Within SevenNet-l3i5 (machine-learned potential), Zn<sub>2</sub>CdMgO<sub>4</sub> (P3m1) is found to have a Hill-averaged shear modulus G<sub>H</sub> of 32.74 GPa, a Hill Young's modulus E<sub>H</sub> of 89.67 GPa, a c<sub>11</sub> of 158.4 GPa, a c<sub>12</sub> of 91.37 GPa, a c<sub>13</sub> of 88.19 GPa and a c<sub>33</sub> of 180.6 GPa. Zn<sub>4</sub>HgMgO<sub>6</sub> (Cm) was studied in SevenNet-l3i5 (machine-learned potential), where its Hill-averaged shear modulus G<sub>H</sub> equals 30.06 GPa, its Hill Young's modulus E<sub>H</sub> equals 82.93 GPa, its max. Γ phonon freq. (computed cell) equals 564.9 cm⁻¹, its ΔH<sub>mix</sub> relative to MgZn<sub>2</sub>O<sub>3</sub> (Cm) and HgZn<sub>2</sub>O<sub>3</sub> (Cm) equals 3.595 meV/atom, its Poisson's ratio ν<sub>H</sub> in the Hill approximation equals 0.379 and its polycrystalline longitudinal sound velocity equals 5.051 km s⁻¹. Within DFT (LDA), CsNbO3 (Pm-3m) is found to have a Hill-averaged shear modulus G<sub>H</sub> of 128.2 GPa, a Hill Young's modulus E<sub>H</sub> of 316.2 GPa, a c<sub>11</sub> of 392.9 GPa, a c<sub>12</sub> of 99.69 GPa, a c<sub>44</sub> of 117.2 GPa and a Poisson's ratio ν<sub>H</sub> in the Hill approximation of 0.233. Within PET-OMAD-S (machine-learned potential), ordered HgSe<sub>0.4</sub>Te<sub>0.6</sub> (R3m) is found to have a Hill-averaged shear modulus G<sub>H</sub> of 12.09 GPa, a Hill Young's modulus E<sub>H</sub> of 33.18 GPa, a c<sub>11</sub> of 64.23 GPa, a c<sub>12</sub> of 34.22 GPa, a c<sub>13</sub> of 30.46 GPa and a c<sub>33</sub> of 71.46 GPa. Within SevenNet-l3i5+D3(BJ) (machine-learned potential), MnCd<sub>2</sub>S<sub>3</sub> (P3m1) (remark: not the ground state) is found to have a Hill-averaged shear modulus G<sub>H</sub> of 11.69 GPa, a Hill Young's modulus E<sub>H</sub> of 33.07 GPa, a c<sub>11</sub> of 83.30 GPa, a c<sub>12</sub> of 57.23 GPa, a c<sub>13</sub> of 51.21 GPa and a c<sub>33</sub> of 93.61 GPa. Within PET-OMAD-S (machine-learned potential), AlIn<sub>2</sub>As<sub>2</sub>Sb (P3m1) is found to have a Hill-averaged shear modulus G<sub>H</sub> of 24.16 GPa, a Hill Young's modulus E<sub>H</sub> of 62.67 GPa, a c<sub>11</sub> of 85.45 GPa, a c<sub>12</sub> of 34.57 GPa, a c<sub>13</sub> of 30.79 GPa and a c<sub>33</sub> of 101.2 GPa. Within PET-OMat-S+D3(BJ) (machine-learned potential), CrMoO<sub>5</sub>S (Pm) is found to have a Hill-averaged shear modulus G<sub>H</sub> of 10.13 GPa, a Hill Young's modulus E<sub>H</sub> of 25.86 GPa and a Poisson's ratio ν<sub>H</sub> in the Hill approximation of 0.277. Zn<sub>2</sub>HgCd<sub>2</sub>SeS<sub>4</sub> (Cm) was studied in Stillinger-Weber (force field), where its Hill-averaged shear modulus G<sub>H</sub> equals 34.02 GPa, its Hill Young's modulus E<sub>H</sub> equals 87.76 GPa, its max. Γ phonon freq. (computed cell) equals 434.6 cm⁻¹ and its ΔH<sub>mix</sub> relative to Cd<sub>2</sub>HgZn<sub>2</sub>S<sub>5</sub> (Cm) and Cd<sub>2</sub>HgZn<sub>2</sub>Se<sub>5</sub> (Cm) equals 6.768 meV/atom. Within PET-MAD-S 1.6 (machine-learned potential), Pt3Ag2 (C2/m) is found to have a Hill-averaged shear modulus G<sub>H</sub> of 40.34 GPa, a Hill Young's modulus E<sub>H</sub> of 111.1 GPa, a Poisson's ratio ν<sub>H</sub> in the Hill approximation of 0.377, a polycrystalline longitudinal sound velocity of 3.520 km s⁻¹, a polycrystalline transverse sound velocity of 1.563 km s⁻¹ and an elastic Debye temperature θ<sub>D</sub> of 207.9 K. NaW7 (P-4m2) was studied in PET-OMAD-S (machine-learned potential), where its Hill-averaged shear modulus G<sub>H</sub> equals 92.66 GPa, its Hill Young's modulus E<sub>H</sub> equals 248.2 GPa, its max. Γ phonon freq. (computed cell) equals 434.5 cm⁻¹ and its enthalpy of mixing ΔH<sub>mix</sub> with respect to pure Pm-3n sodium and Pm-3n tungsten equals 535.9 meV/atom. Within DFT-PBEsol, Zn<sub>5</sub>CdS<sub>3</sub>Se<sub>3</sub> (P3m1) is found to have a Hill-averaged shear modulus G<sub>H</sub> of 26.59 GPa, a Hill Young's modulus E<sub>H</sub> of 70.51 GPa, a c<sub>11</sub> of 103.2 GPa and a c<sub>12</sub> of 51.87 GPa. Within PET-OMAD-S (machine-learned potential), AgMgN (Pnma) is found to have a Hill-averaged shear modulus G<sub>H</sub> of 47.56 GPa, a Hill Young's modulus E<sub>H</sub> of 125.8 GPa, a Poisson's ratio ν<sub>H</sub> in the Hill approximation of 0.322, a polycrystalline longitudinal sound velocity of 5.395 km s⁻¹, a polycrystalline transverse sound velocity of 2.762 km s⁻¹ and an elastic Debye temperature θ<sub>D</sub> of 392.0 K. Within rigid-ion Morse (force field), Ni<sub>4</sub>SiGeO<sub>8</sub> (F-43m) is found to have a Hill-averaged shear modulus G<sub>H</sub> of 97.89 GPa, a Hill Young's modulus E<sub>H</sub> of 250.9 GPa, a max. Γ phonon freq. (computed cell) of 910.4 cm⁻¹, a ΔH<sub>mix</sub> relative to Ni<sub>2</sub>GeO<sub>4</sub> (Fd-3m) and Ni<sub>2</sub>SiO<sub>4</sub> (Fd-3m) of 5.276 meV/atom, a Poisson's ratio ν<sub>H</sub> in the Hill approximation of 0.282 and a polycrystalline longitudinal sound velocity of 7.583 km s⁻¹. In the lab, As (R-3m) shows a Young's modulus of 39 GPa, a C11 of 130.2 GPa (single crystal, ultrasonic pulse echo), a C12 of 30.3 GPa (trigonal, single crystal, 298 K), a C13 of 62.3 GPa (α-As) and a C33 of 58.7 GPa (trigonal, single crystal, 298 K). gray As (R-3m) was studied in r2SCAN+D3(BJ), where its Hill-averaged shear modulus G<sub>H</sub> equals 32.31 GPa, its Hill Young's modulus E<sub>H</sub> equals 78.04 GPa, its c<sub>11</sub> equals 145.7 GPa, its c<sub>12</sub> equals 45.94 GPa, its c<sub>13</sub> equals 29.46 GPa and its c<sub>33</sub> equals 29.94 GPa. ordered W<sub>0.5</sub>Mo<sub>0.5</sub>Si<sub>2</sub> (Cmmm) was studied in PET-OMat-S (machine-learned potential), where its Hill-averaged shear modulus G<sub>H</sub> equals 158.9 GPa and its Hill Young's modulus E<sub>H</sub> equals 380.2 GPa. Within PET-MAD-S 1.6+D3(BJ) (machine-learned potential), ordered NbBr<sub>2.5</sub>Cl<sub>1.5</sub> (Cm) is found to have a Hill-averaged shear modulus G<sub>H</sub> of 8.50 GPa, a Hill Young's modulus E<sub>H</sub> of 21.86 GPa, a max. Γ phonon freq. (computed cell) of 342.8 cm⁻¹ and a ΔH<sub>mix</sub> relative to NbCl<sub>4</sub> (C2/m) and NbBr<sub>4</sub> (C2/m) of 10.59 meV/atom. BiSbSe<sub>2</sub>S (R3m) was studied in PET-OMat-S+D3(BJ) (machine-learned potential), where its Hill-averaged shear modulus G<sub>H</sub> equals 16.81 GPa, its Hill Young's modulus E<sub>H</sub> equals 43.14 GPa, its c<sub>11</sub> equals 69.09 GPa, its c<sub>12</sub> equals 23.89 GPa, its c<sub>13</sub> equals 22.42 GPa and its c<sub>33</sub> equals 37.48 GPa. Within MACE-MPA-0 (machine-learned potential), Cu<sub>2</sub>AgNi (P2<sub>1</sub>/m) is found to have a Hill-averaged shear modulus G<sub>H</sub> of 47.24 GPa, a Hill Young's modulus E<sub>H</sub> of 126.0 GPa, a Poisson's ratio ν<sub>H</sub> in the Hill approximation of 0.334, a polycrystalline longitudinal sound velocity of 4.561 km s⁻¹, a polycrystalline transverse sound velocity of 2.277 km s⁻¹ and an elastic Debye temperature θ<sub>D</sub> of 320.4 K. LaCeH<sub>4</sub> (R-3m) was studied in PET-OMat-S (machine-learned potential), where its Hill-averaged shear modulus G<sub>H</sub> equals 27.49 GPa, its Hill Young's modulus E<sub>H</sub> equals 71.06 GPa, its c<sub>11</sub> equals 103.2 GPa, its c<sub>12</sub> equals 39.82 GPa, its c<sub>13</sub> equals 28.39 GPa and its c<sub>33</sub> equals 114.2 GPa. Within PET-MAD-S 1.6 (machine-learned potential), ordered BaSi<sub>1.5</sub>Ge<sub>0.5</sub> (Imm2) is found to have a Hill-averaged shear modulus G<sub>H</sub> of 23.65 GPa, a Hill Young's modulus E<sub>H</sub> of 60.14 GPa, a max. Γ phonon freq. (computed cell) of 400.9 cm⁻¹ and a ΔH<sub>mix</sub> relative to BaGe<sub>2</sub> (I41/amd) and BaSi<sub>2</sub> (I41/amd) of 1.106 meV/atom. Pd<sub>2</sub>Pt<sub>3</sub> (C2/m) was studied in EAM (force field), where its Hill-averaged shear modulus G<sub>H</sub> equals 65.23 GPa and its Hill Young's modulus E<sub>H</sub> equals 181.5 GPa. CdPbSeTe (R3m) was studied in DFT-PBEsol, where its Hill-averaged shear modulus G<sub>H</sub> equals 21.80 GPa, its Hill Young's modulus E<sub>H</sub> equals 57.85 GPa, its c<sub>11</sub> equals 83.63 GPa, its c<sub>12</sub> equals 40.43 GPa and its c<sub>13</sub> equals 44.23 GPa. ZnGeCSe (R3m) was studied in PET-OMAD-S (machine-learned potential), where its Hill-averaged shear modulus G<sub>H</sub> equals 58.76 GPa, its Hill Young's modulus E<sub>H</sub> equals 147.8 GPa, its c<sub>11</sub> equals 188.6 GPa, its c<sub>12</sub> equals 50.81 GPa, its c<sub>13</sub> equals 50.92 GPa and its c<sub>33</sub> equals 237.0 GPa. Al2GaBNP3 (Amm2) was studied in DFT-PBEsol (remark: doubtful), where its Hill-averaged shear modulus G<sub>H</sub> equals 69.99 GPa, its Hill Young's modulus E<sub>H</sub> equals 174.9 GPa, its Poisson's ratio ν<sub>H</sub> in the Hill approximation equals 0.249, its empirically estimated Vickers hardness equals 10.57 GPa, its polycrystalline longitudinal sound velocity equals 8.059 km s⁻¹ and its polycrystalline transverse sound velocity equals 4.657 km s⁻¹. Within SevenNet-0 (machine-learned potential), Li<sub>2</sub>SeO<sub>4</sub> (P2<sub>1</sub>/c) is found to have a Hill-averaged shear modulus G<sub>H</sub> of 14.71 GPa, a Hill Young's modulus E<sub>H</sub> of 38.53 GPa, a max. Γ phonon freq. (computed cell) of 870.6 cm⁻¹, a Poisson's ratio ν<sub>H</sub> in the Hill approximation of 0.310, a polycrystalline longitudinal sound velocity of 4.433 km s⁻¹ and a polycrystalline transverse sound velocity of 2.328 km s⁻¹. Nb<sub>2</sub>TiHf<sub>3</sub>N<sub>6</sub> (C2/m) was studied in PET-OMAD-S (machine-learned potential), where its Hill-averaged shear modulus G<sub>H</sub> equals 147.2 GPa, its Hill Young's modulus E<sub>H</sub> equals 370.8 GPa, its Poisson's ratio ν<sub>H</sub> in the Hill approximation equals 0.260, its polycrystalline longitudinal sound velocity equals 6.431 km s⁻¹, its polycrystalline transverse sound velocity equals 3.664 km s⁻¹ and its elastic Debye temperature θ<sub>D</sub> equals 549.0 K. Within PET-OMat-S (machine-learned potential), Au<sub>4</sub>Co<sub>4</sub>YLaAs<sub>4</sub> (Pm) is found to have a Hill-averaged shear modulus G<sub>H</sub> of 24.22 GPa, a Hill Young's modulus E<sub>H</sub> of 66.86 GPa and a max. Γ phonon freq. (computed cell) of 250.5 cm⁻¹. YScNb2O8 (P2) was studied in MACE-MPA-0 (machine-learned potential), where its Hill-averaged shear modulus G<sub>H</sub> equals 33.06 GPa, its Hill Young's modulus E<sub>H</sub> equals 90.96 GPa, its max. Γ phonon freq. (computed cell) equals 770.7 cm⁻¹, its Poisson's ratio ν<sub>H</sub> in the Hill approximation equals 0.376, its polycrystalline longitudinal sound velocity equals 5.823 km s⁻¹ and its polycrystalline transverse sound velocity equals 2.598 km s⁻¹. Al3GaSb4 (P-43m) was studied in PBE+D3(BJ), where its Hill-averaged shear modulus G<sub>H</sub> equals 29.59 GPa, its Hill Young's modulus E<sub>H</sub> equals 74.98 GPa, its ΔH<sub>mix</sub> relative to GaSb (F-43m) and AlSb (F-43m) equals 2.477 meV/atom, its Poisson's ratio ν<sub>H</sub> in the Hill approximation equals 0.267, its empirically estimated Vickers hardness equals 4.467 GPa and its polycrystalline longitudinal sound velocity equals 4.523 km s⁻¹. Within PET-OMat-S (machine-learned potential), Co3Cu (P-6m2) is found to have a Hill-averaged shear modulus G<sub>H</sub> of 76.20 GPa, a Hill Young's modulus E<sub>H</sub> of 199.2 GPa, a c<sub>11</sub> of 294.5 GPa, a c<sub>12</sub> of 138.8 GPa, a c<sub>13</sub> of 91.95 GPa and a c<sub>33</sub> of 313.1 GPa. Within MACE-MPA-0+D3(BJ) (machine-learned potential), In2AlGaO6 (No. 8) is found to have a Hill-averaged shear modulus G<sub>H</sub> of 45.29 GPa, a Hill Young's modulus E<sub>H</sub> of 123.7 GPa, a max. Γ phonon freq. (computed cell) of 741.3 cm⁻¹ and a ΔH<sub>mix</sub> relative to InGaO<sub>3</sub> (Cm) and InAlO<sub>3</sub> (Cm) of -7.751 meV/atom. Within PET-MAD-S 1.6 (machine-learned potential), Ru2GeSi (P21) is found to have a Hill-averaged shear modulus G<sub>H</sub> of 68.84 GPa and a Hill Young's modulus E<sub>H</sub> of 180.0 GPa.